DFT results

Ni6SiTe2 (I4mm); DFT-r2SCAN (remark: the magnetic order is undecided); maximum on-site magnetic moment: 0.09 μ_B; net magnetization: 0.02 T; absolute spin polarisation at the Fermi level: 1 %; energy advantage of parallel spin alignment over the best alternative arrangement: 0.6 meV per magnetic atom
MnCoPtGe (F-43m); DFT-r2SCAN; maximum on-site magnetic moment: 3.84 μ_B; net magnetization: 1.27 T; absolute spin polarisation at the Fermi level: 100 %; energy advantage of parallel spin alignment over the best alternative arrangement: 162 meV per magnetic atom
Ni₂MgO₃ (R3m); r2SCAN+U; maximum on-site magnetic moment: 1.67 μ_B; net magnetization: 0.00 T; energy advantage of parallel spin alignment over the best alternative arrangement: -69 meV per magnetic atom
MnTa₂Si₆ (Immm); DFT-r2SCAN; maximum on-site magnetic moment: 1.88 μ_B; net magnetization: 0.00 T; absolute spin polarisation at the Fermi level: 0.00 %; energy advantage of parallel spin alignment over the best alternative arrangement: -21 meV per magnetic atom
Tl2V3O8 (P4bm); r2SCAN+U (remark: the magnetic order is undecided); maximum on-site magnetic moment: 0.66 μ_B; net magnetization: 0.05 T; energy advantage of parallel spin alignment over the best alternative arrangement: 0.0 meV per magnetic atom
TiFeN₂ (Pnma); DFT-r2SCAN; maximum on-site magnetic moment: 3.12 μ_B; net magnetization: 0.00 T; absolute spin polarisation at the Fermi level: 0.00 %; energy advantage of parallel spin alignment over the best alternative arrangement: -59 meV per magnetic atom
BaPdSnSe4 (I4/mcm); DFT-r2SCAN (remark: the magnetic order is undecided); maximum on-site magnetic moment: 0.70 μ_B; net magnetization: 0.09 T; absolute spin polarisation at the Fermi level: 34 %; energy advantage of parallel spin alignment over the best alternative arrangement: 0.9 meV per magnetic atom
V₂AlYbO₈ (C2/m); DFT-HSE06 (remark: the magnetic order is undecided); maximum on-site magnetic moment: 0.98 μ_B; net magnetization: 0.00 T; energy advantage of parallel spin alignment over the best alternative arrangement: 0.0 meV per magnetic atom
Ti6AgHg (Pm-3); r2SCAN+rVV10; maximum on-site magnetic moment: 0.36 μ_B; net magnetization: 0.00 T; absolute spin polarisation at the Fermi level: 0.00 %; energy advantage of parallel spin alignment over the best alternative arrangement: -6 meV per magnetic atom
TiYSi (P4/nmm); DFT-r2SCAN; maximum on-site magnetic moment: 0.70 μ_B; net magnetization: 0.04 T; absolute spin polarisation at the Fermi level: 23 %; energy advantage of parallel spin alignment over the best alternative arrangement: -5 meV per magnetic atom
Zr26Ni27Sn26Sb (F-43m); DFT-r2SCAN; maximum on-site magnetic moment: 0.27 μ_B; net magnetization: 0.00 T; energy advantage of parallel spin alignment over the best alternative arrangement: -8 meV per magnetic atom
Ti5Fe2Ru8Sn2Si3 (R-3m); r2SCAN+rVV10; maximum on-site magnetic moment: 0.76 μ_B; net magnetization: 0.00 T; energy advantage of parallel spin alignment over the best alternative arrangement: -11 meV per magnetic atom
ramsdellite manganese dioxide; r2SCAN+rVV10; maximum on-site magnetic moment: 2.44 μ_B; net magnetization: 0.00 T; energy advantage of parallel spin alignment over the best alternative arrangement: -51 meV per magnetic atom; vs experiment: MnO2 (P42/mnm): ordered moment = 2.34 μB (for Mn)
Ba4Ti2Nb10O17F2 (I4/mmm); DFT-r2SCAN; maximum on-site magnetic moment: 0.35 μ_B; net magnetization: 0.00 T; absolute spin polarisation at the Fermi level: 0.00 %; energy advantage of parallel spin alignment over the best alternative arrangement: -17.9 meV per magnetic atom
Gd3In5 (Cmcm); DFT-r2SCAN; maximum on-site magnetic moment: 7.29 μ_B; net magnetization: 0.00 T; absolute spin polarisation at the Fermi level: 0.00 %; energy advantage of parallel spin alignment over the best alternative arrangement: -27 meV per magnetic atom
RhCaO₃ (Pnma); DFT-r2SCAN (remark: the magnetic order is undecided); maximum on-site magnetic moment: 0.55 μ_B; net magnetization: 0.00 T; absolute spin polarisation at the Fermi level: 0.00 %; energy advantage of parallel spin alignment over the best alternative arrangement: 0.0 meV per magnetic atom